Calculated properties

GGA-PBEsol run on monoclinic CaAl2O4 (P2_1/m, No. 11) finished: rigidity modulus = 94 GPa, Young's modulus of elasticity = 236 GPa
Boltzmann equation in r2SCAN run on orthorhombic HfSnO4 (Cmmm, No. 65) finished: relative coherence contribution to the lattice thermal conductivity at 300 K (BTE, r2SCAN) = 1.01 %, ratio of the largest to the smallest principal lattice thermal conductivity at 300 K calculated with r2SCAN = 1.84, lowest directional κL at 300 K (r2SCAN) = 25.41 W/(m·K), r2SCAN average phonon linewidth-to-frequency ratio at 300 K = 1.0 %, Tr(κL)/3 at 300 K from DFT (r2SCAN) and the Boltzmann transport equation = 33.10 W/(m·K)
r²SCAN run on Y2AgAl3 (Cm) finished: bulk modulus K = 81 GPa
r²SCAN run on tetragonal Cu2TeBr (I-42d, No. 122) finished: bulk modulus K = 49 GPa
Boltzmann equation in r2SCAN run on rutile-type ZrO2 (P42/mnm) finished: relative coherence contribution to the lattice thermal conductivity at 300 K (BTE, r2SCAN) = 1.72 %, anisotropy factor κ_lat(max)/κ_lat(min) at T = 300 K from the BTE with the r2SCAN meta-GGA = 1.45, lattice contribution to the thermal conductivity along the least conducting axis at 300 K, calculated by solving the BTE with the r²SCAN functional = 16.18 W/(m·K), average phonon linewidth-to-frequency ratio at 300 K from the Boltzmann transport equation with r2SCAN = 2.06 %, Tr(κL)/3 at 300 K from DFT (r2SCAN) and the Boltzmann transport equation = 18.58 W/(m·K), isotropically averaged lattice contribution to the thermal conductivity for a crystallite size of 20 nm at 300 K (DFT, r2SCAN) = 7.47 W/(m·K) [experiment: ZrO2 (phase not stated): thermal conductivity = 2 W/(m K) (typical value)]
Boltzmann equation in r2SCAN run on monoclinic AlTaO4 (C2/m, No. 12) finished: relative coherence contribution to the lattice thermal conductivity at 300 K (BTE, r2SCAN) = 1.72 %, anisotropy factor κ_lat(max)/κ_lat(min) at T = 300 K from the BTE with the r2SCAN meta-GGA = 1.53, lattice contribution to the thermal conductivity along the least conducting axis at 300 K, calculated by solving the BTE with the r²SCAN functional = 14.99 W/(m·K), average phonon linewidth-to-frequency ratio at 300 K from the Boltzmann transport equation with r2SCAN = 1.34 %, directionally averaged lattice contribution to the thermal conductivity at 300 K (DFT, r2SCAN) = 17.8 W/(m·K) [experiment: thermal conductivity = 3.9 W/(m K) (polycrystal, 94.5% dense, 298 K, laser flash with DSC heat capacity)]
time-dependent r2SCAN run on orthorhombic RuIrO4 (Cmmm, No. 65) finished: energy loss at the strongest EEL peak by time-dependent density functional theory = 32.1 eV
r²SCAN run on orthorhombic Nb2C (Pnma, No. 62), (2 1 2) facet finished: specific surface energy = 3.06 J m-2
r2SCAN with independent particles and HSE06's gap, where absorption reaches 1 per μm run on tetragonal SrMoO4 finished: threshold energy hν for an absorption coefficient of 1 per micron = 5.49 eV
GGA-PBEsol run on Ce2Co15Al2 (R-3m) finished: average phonon-limited current spin polarization = 69 %, phonon-limited current spin polarization P, maximized over direction = 81 %, absolute value of the average spin polarisation of the phonon-limited current = 69 %, phonon-limited electrical resistivity at 300 K in the lowest-resistivity direction = 63.22 μΩ·cm
r2SCAN with independent particles and HSE06's gap run on chalcopyrite AgAlS2 (I-42d) finished: Abbe's number = 18.4, spread of the absorption onset energy E_onset between polarisations = 0.27 eV, independent-particle electronic dielectric constant = 5.10
Boltzmann equation in r2SCAN+rVV10, with Si's mass set to 118.7 run on chalcopyrite CdSiP2, temperature: 300, mass of: Si, mass: 118.7 finished: average lattice thermal conductivity at 300 K (BTE, r2SCAN) with the atomic mass of one element changed = 18.31 W/(m·K), lattice thermal conductivity along the most conductive direction at 300 K (BTE, r2SCAN, atomic mass of one element changed) = 18.46 W/(m·K), lattice thermal conductivity along the least conductive direction at 300 K (BTE, r2SCAN, one element's atomic mass modified) = 18.03 W/(m·K), κ_lat anisotropy ratio (max/min) at 300 K from the r2SCAN phonon BTE with mass substitution on a single element = 1.02, isotopically pure average lattice thermal conductivity at 300 K (r2SCAN, BTE, one element's mass changed) = 19.00 W/(m·K), average phonon linewidth-to-frequency ratio at 300 K from the r2SCAN Boltzmann transport equation with the mass of one element modified = 0.51 %
r²SCAN run on double perovskite Sr2CaWO6 (P2_1/c, No. 14) finished: crystal density = 5.94 g/cm^3, ΔE vs. competing phases = -44 meV atom⁻¹, cohesive energy = 6.12 eV atom⁻¹
r2SCAN's bands fitted to HSE06's (with spin-orbit coupling) run on tetragonal ZrGeO4 (I4_1/a, No. 88) finished: E_CBM − E_VBM of the bands used (HSE06+SOC) = 5.77 eV
r²SCAN run on Sr3Ir (Pnma) finished: rigidity modulus = 13 GPa, Young's modulus of elasticity = 33 GPa
r2SCAN+rVV10 run on rhombohedral Li2Ta4O11 (R-3c, No. 167), (10-11) facet finished: specific surface energy = 1.38 J m-2